Computed values

| crystal | symmetry | system | functional | remark | volume per atom [Å3/atom] | expt. |
|---|---|---|---|---|---|---|
| Fe2Pt3Co3 | P4mm | - | PBEsol | - | 13 | - |
| ordered In0.5Ga0.5Sb0.5As0.5 | Pmm2 | - | PBE | - | 30 | - |
| VMoO5 | I4mm | - | optB88-vdW | - | 17 | VMoO5 (P4/n): volume 13.30 Å³/atom (diffraction) |
| Ga2B3N3P2 | Cm | at 5 GPa | PET-MAD-S 1.6 (machine-learned potential) | - | 10 | - |
| Mo4Co3Ni5Sn4 | P-43m | - | SevenNet-0 (machine-learned potential) | - | 14 | - |
| beta-InSe | - | - | LDA | - | 28 | - |
| Sr2TiSnO6 | Fm-3m | +2% uniaxial strain along [110] | rigid-ion Morse (force field) | - | 13 | - |
| Cu6AlSn | Pmm2 | - | SevenNet-l3i5 (machine-learned potential) | - | 13 | - |
| hexagonal-diamond Ge | P63/mmc | (0001) plane strained biaxially by +1.5% | PBE | - | 25 | unstrained Ge (Fd-3m): volume 22.63 Å³/atom (diffraction) |
| ordered ZrS0.25SeTe0.75 | Pm | - | rVV10 | - | 27 | - |
| MgSnO2 | P4/mmm | - | MACE-MPA-0 (machine-learned potential) | - | 14 | - |
| Ru2GeSi | P21 | -1.5% uniaxial strain along [010] | PBE | - | 14 | - |
| ordered CGe0.5Si0.5 | C2/m | - | GFN1-xTB (tight binding) | - | 12 | - |
| CsCl-type KI | - | (110) plane strained biaxially by +0.8% | PET-OMAD-S+D3(BJ) (machine-learned potential) | - | 35 | unstrained KI (Fm-3m): volume 43.78 Å³/atom (diffraction) |
| HfZr2Nb2C2N3 | Imm2 | - | MACE-MPA-0 (machine-learned potential) | - | 12 | - |
| WMoS2Se2 | P-6m2 | - | GFN1-xTB (tight binding) | doubtful: it relaxed to a cell whose proportions differ from the given one's by over 8% | 18 | - |